When C26H10F4S4 (P21/c, No. 14) (at 1 GPa) is calculated with r2SCAN+D3(BJ) (remark: doubtful), the directionally averaged hole effective mass (harmonic mean) is 4.373 m_e.
When TiPt2Ni (I4/mmm, No. 139) is calculated with BEEF-vdW, the average volume per atom is 14.4 Å3/atom.
When TaPtSe3Te (Cm) (-2% biaxial strain in the (100) plane) is calculated with rev-vdW-DF2, the N(E) within ~0.2 eV of E_F is 0.579 states/eV per atom, the strain energy E_s is 7.266 meV/atom and the average in-plane stress (tensile positive) is -2.551 GPa.
We ran SevenNet-0 (machine-learned potential) on MgCd2HgTe4 (P3m1, No. 156) (P3m1 order with 40% unlike pairs) and found that its energy relative to the P3m1 ordering with 20% unlike pairs is -2.883 meV/atom.
When ε-Ag3Sn (Pmmn) is calculated with optB88-vdW, the average volume per atom is 19.6 Å3/atom. As measured, it has a volume of 18.49 Å³/atom (diffraction).
We ran hybrid DFT (HSE06) on permingeatite (Cu3SbSe4) (+1% uniaxial strain along [001]) and found that its N(E) within ~0.2 eV of E_F is 0.060 states/eV per atom.
We ran RPA@r2SCAN on V2WMn2 (R-3m, No. 166) and found that its formation energy from the elements is -0.06 eV atom⁻¹.
When Hf3S5Se (R3, No. 146) is calculated with evGW0@r2SCAN, the theoretical energy gap is 2.04 eV. In the lab, Hf3S5Se (alloy, P-3m1) shows a band gap of 1.73 eV (300 K, optical absorption edge).